Computed values

1. SiGe [Pmma], +1.8% shear strain between [010] and [100]: Tersoff (force field) (remark: without LO-TO splitting) highest phonon wavenumber at q = 0 (without LO–TO splitting) 511 cm^-1; vs measured: Si0.5Ge0.5 (diamond-type random alloy, Fd-3m): highest zone-centre phonon = 490 cm⁻¹ (film, 300 K, Raman scattering)
2. Hf1 Si4 Ti2 W1 [Pm, monoclinic], +0.8% [100] uniaxial strain: DFT (PBEsol) cell volume per atom 15.0 Å³/atom
3. BiI [Fm-3m]: DFT-LDA cell volume per atom 35.4 Å³/atom; vs measured: BiI (C2/m): volume = 39.31 Å³/atom (diffraction)
4. Ni3Sn2Sb2 [C2/m], +1% uniaxial strain along [001]: DFT (PBE) electronic density of states near the Fermi level (within about 0.2 eV) 0.438 states/eV per atom, total energy per atom referenced to zero strain 0.625 meV per atom, σ$_{uniaxial}$ (tensile > 0) 0.984 GPa
5. MnN2O6 [Pa-3], +2% uniaxial strain along [111]: DFT (PBEsol) cell volume per atom 12.5 Å³/atom; vs measured: unstrained MnN2O6 (Pa-3): volume = 11.85 Å³/atom (diffraction)
6. rutile tin dioxide, at p = 4 GPa: GLLB-SC hole conductivity effective mass (directional harmonic mean) 1.646 m0
7. In6Se7 [P21/m], +2% uniaxial strain along [100], other dimensions held: SevenNet-0 (machine-learned potential) total energy per atom referenced to zero strain 1.716 meV per atom, σ$_{uniaxial}$ (tensile > 0) 1.000 GPa
8. Co1 Ni1 Pd1 Pt1 [P4mm, tetragonal]: EAM (force field) G$_{VRH}$ 60.28 GPa, modulus of elasticity (Hill average) 164.0 GPa, elastic constant C$_{11}$ 291.6 GPa, elastic constant C$_{12}$ 128.4 GPa, elastic constant C$_{13}$ 174.4 GPa, elastic constant C$_{33}$ 225.5 GPa
9. Al1 As2 B3 N2 [Cm, monoclinic]: r2SCAN meta-GGA mean distance between the As site and its first-shell neighbors 2.037 Å
10. CuPt-ordered GaP$_{0.5}$As$_{0.5}$: HSE06@PBE calculated E$_{gap}$ 1.85 eV; vs measured: GaP0.5As0.5 (alloy, F-43m): band gap = 2.0 eV (300 K)
11. O5 Ti1 W1 [Amm2, orthorhombic], under biaxial strain of +3% in the (010) plane: DFT-LDA (remark: doubtful: the cell's symmetry or starting geometry may have kept it from a lower structure) electronic density of states near the Fermi level (within about 0.2 eV) 0.098 states/eV per atom
12. TlI-type tin monosulfide, uniaxial [001] strain of +2.4%, laterally clamped: HSE06@PBE calculated E$_{gap}$ 0.94 eV; vs measured: unstrained SnS (orthorhombic distorted rocksalt): band gap = 1.1 eV